Calculated properties

ordered Cd0.6Mg0.4S0.8Se0.2 [Imm2] by r2SCAN+D3(BJ) (remark: doubtful: it includes the strain energy of another functional's geometry) → formation energy per atom -1.11 eV per atom
Ag3 Ca2 Sc1 [P4/mmm], neutral V_Ca, 24-atom simulation cell by r2SCAN+D3(BJ) → density of states N(E) averaged over approximately EF ± 0.4 eV 0.672 states/eV per atom
Ag8 Au2 Bi3 Sb1 Sn2 [Fmm2] by rMS-RPBEl → density of states N(E) averaged over approximately EF ± 0.4 eV 0.349 states/eV per atom
SrMg2Pt [Cmcm], (001) surface, 4.1 Å film by r2SCAN+SOC (remark: doubtful: it includes the strain energy of another functional's geometry) → γ_surf 0.78 J m-2
FeCo3B4 [Cm] by RPA@PBEsol (remark: doubtful: it includes the strain energy of another functional's geometry) → formation energy per atom -0.23 eV per atom
Nb14 Sn1 Ta1 [P4/mmm], neutral V_Nb (site 2 of 5), 32-atom supercell, elemental reference states by PET-OMAD-S (machine-learned potential) → ΔEf 2.16 eV
Cu5 Pt7 [P4mm], Ag_Cu (site 3 of 5), 20% Ag doping by OFR2 → density of states N(E) averaged over approximately EF ± 0.4 eV 0.981 states/eV per atom
ordered BaAgAs0.5Sb0.5 [P-6m2], Ge_As, site fraction 1/4 by rMS-RPBEl → substitution energy E_sub 1.15 eV
V8Sn, (101) film, about 12 Å thick ({310} on the underlying cubic axes), with Si for the outermost Sn by r2SCAN meta-GGA → vacuum work function 3.60 eV
Cr5 K1 Se8 [C2/m], neutral V_Cr (site 2 of 3), 28-atom simulation cell by r2SCAN meta-GGA → average outward breathing displacement of the defect's nearest neighbours 0.092 angstrom, maximum host-atom displacement 0.363 angstrom
Cu1 Si4 Zr2 [Cmcm], (001) facet, 5.5 Å thick layer by HSE06 hybrid DFT (remark: doubtful: it includes the strain energy of another functional's geometry) → γ_surf 1.97 J m-2
Ni3 Ti5 [P4/mmm], (110) facet, 4.2 Å thick layer by HSE06 hybrid DFT → calculated Eg 0.00 eV
Sr5Pd2Sn [Fmmm], neutral Sn-on-Pd antisite, 32-atom cell, from the pure elements by PET-MAD-S 1.6 (machine-learned potential) → ΔEf -0.28 eV
Ag1 Fr3 K2 Sb2 [R-3m], P_Sb, site fraction 1/8 by r2SCAN meta-GGA → lattice constant a 6.320 angstrom, lattice parameter c 29.49 angstrom, d_avg (doped site to nearest atom) 2.427 angstrom, ΔV_atom/V_atom -1.893 %
CoPbO6At [P312] by r2SCAN+rVV10 → calculated largest eigenvalue gap in the neighborhood of the Fermi level 0.527 eV, calculated E_LUMO − E_HOMO 0.327 eV
rock-salt uranium antimonide, neutral Sb_i, 32-atom cell, Sb-rich growth conditions by SevenNet-l3i5 (machine-learned potential) → ΔEf 2.66 eV
Cu5 In4 Ni3 [P-3m1], (10-10) facet, 3.7 Å thick layer by HSE06 hybrid DFT (remark: doubtful: it includes the strain energy of another functional's geometry) → γ_surf 1.23 J m-2
Al11 Ti5 [P4mm], neutral Ti_Al (site 1 of 7), 32-atom simulation cell by r2SCAN meta-GGA → density of states N(E) averaged over approximately EF ± 0.4 eV 0.496 states/eV per atom
ordered Hg0.4Zn0.6Se0.6Te0.4 [Cm], Fe_Zn (site 1 of 3), site fraction 1/9 by DFT (PBEsol) → total magnetization of the cell 4.074 Bohr magnetons, largest on-site spin moment 3.089 Bohr magnetons
In1 N1 Sc1 Zr2 [P4/mmm], neutral V_N, 30-atom simulation cell by DFT (PBEsol) → density of states N(E) averaged over approximately EF ± 0.4 eV 0.688 states/eV per atom
Ir5 Nb1 V2 [Amm2] by DFT (PBEsol) → polycrystalline P-wave velocity 5.647 km/s, speed of sound (shear waves, polycrystal) 3.142 km/s, Debye temperature ΘD from the average sound velocity 431.3 K
Co1 Se2 Zr6 [P31m], neutral V_Zr (11-fold site), 27-atom simulation cell by HSE06 hybrid DFT → density of states N(E) averaged over approximately EF ± 0.4 eV 0.550 states/eV per atom
ordered In0.8Ga0.2As [I-4m2], (100) facet, 4.2 Å thick layer by DFT-LDA → E_vac − E_VBM 5.21 eV
Mo1 N2 W1 Zr1 [Cc], (010) facet, 5.2 Å thick layer by r2SCAN+SOC (remark: doubtful: it includes the strain energy of another functional's geometry) → γ_surf 2.27 J m-2
TaMo3 [P4/mmm], neutral Mo vacancy (site 4 of 4), 32-atom cell by HSE06 hybrid DFT → density of states N(E) averaged over approximately EF ± 0.4 eV 0.497 states/eV per atom
Mg3 Pd2 Pt1 Y3 [P-62m], (10-10) facet, 6.3 Å thick layer by r2SCAN meta-GGA → average nearest-neighbor distance 2.783 angstrom, film thickness t from the outermost nuclear positions 4.840 angstrom, minimum interatomic distance 2.688 angstrom
Te1 V2 [P4/nmm], Se_Te, site fraction 1/8 by rVV10 → substitution energy E_sub -0.84 eV
chalcopyrite copper aluminum ditelluride, Mo_Al, site fraction 1/8 by HSE06 hybrid DFT → calculated largest eigenvalue gap in the neighborhood of the Fermi level 1.188 eV, calculated E_LUMO − E_HOMO 1.188 eV, total magnetization of the cell 1 Bohr magnetons, largest on-site spin moment 0.878 Bohr magnetons [experimental value: undoped CuAlTe2 (I-42d): band gap 2.06 eV]
Al1 Ba2 Te4 [P21/m], neutral V_Ba (8-fold site), 28-atom supercell, elemental reference states by r2SCAN meta-GGA (remark: doubtful: the k-mesh, or the interpolation on it, may be too coarse) → ΔEf 5.96 eV
ordered Hg0.4Zn0.6Te [Cm], (010) facet, 4.4 Å thick layer by r2SCAN meta-GGA → E_vac − E_VBM 5.45 eV
Ge2 Sb2 Se5 [P-3m1] by r2SCAN meta-GGA → CBM effective mass 0.16 m_e
ScGaAlN3 [P63mc], O substituting for N (next to 3 Al and 1 Sc), 1 in 18 by HSE06 hybrid DFT → calculated largest eigenvalue gap in the neighborhood of the Fermi level 3.329 eV, calculated E_LUMO − E_HOMO 0.000 eV